Simulation summary

## CdHg2ZnTe4 [Pmm2]
r2SCAN+D3(BJ) results
calculated direct band gap: 0.418 eV

## O₂Sn [P3₂21, trigonal]
HSE06@PBE results
calculated direct band gap: 3.292 eV
experiment: O2Sn (P42/mnm): band gap = 3.5 eV (approximate)

## ordered Ga₀.₇₅Al₀.₂₅N [Pm, monoclinic], (001) in-plane biaxial strain of -0.75%
GW (G0W0 from PBE) results
calculated direct band gap: 3.748 eV
experiment: Ga0.75Al0.25N (alloy, P63mc): band gap = 3.95 eV (film, 106 nm, 300 K, spectroscopic ellipsometry)

## rorisite (CaFCl) [P4/nmm]
DFT (LDA) results
calculated direct band gap: 5.533 eV

## double perovskite AlO₆Sr₂Ta
HSE06@PBE results
calculated direct band gap: 5.445 eV

## BiSbSe₃, ultrathin sheet
HSE06@PBE results
calculated direct band gap: 1.303 eV

## Mo4S5Se3 [Cm]
PBE+D3(BJ) results
calculated direct band gap: 1.312 eV

## Zn7CdS8 [P3m1]
HSE06@PBE results
calculated direct band gap: 2.972 eV

## AlGaIn₂O₆ [R3, rhombohedral], (0001) in-plane biaxial strain of -3%
PBE0@PBE results
calculated direct band gap: 4.500 eV

## AlAsGa₂Sb₂ [Imm2, orthorhombic], applied [001]–[100] shear of +4.5%
GW (G0W0 from PBE) results
remark: doubtful: the gap is so narrow that the bands may be crossed or inverted
calculated direct band gap: 0.112 eV

## ordered AlP₀.₈₇₅As₀.₁₂₅ [Pmm2, orthorhombic], ε_[010] = +2%, uniaxial
PBE0@PBE results
calculated direct band gap: 2.768 eV

## HfMoNa₂O₆ [R3, rhombohedral], ε_[11̄00] = +1%, uniaxial
DFT-PBEsol results
calculated direct band gap: 1.782 eV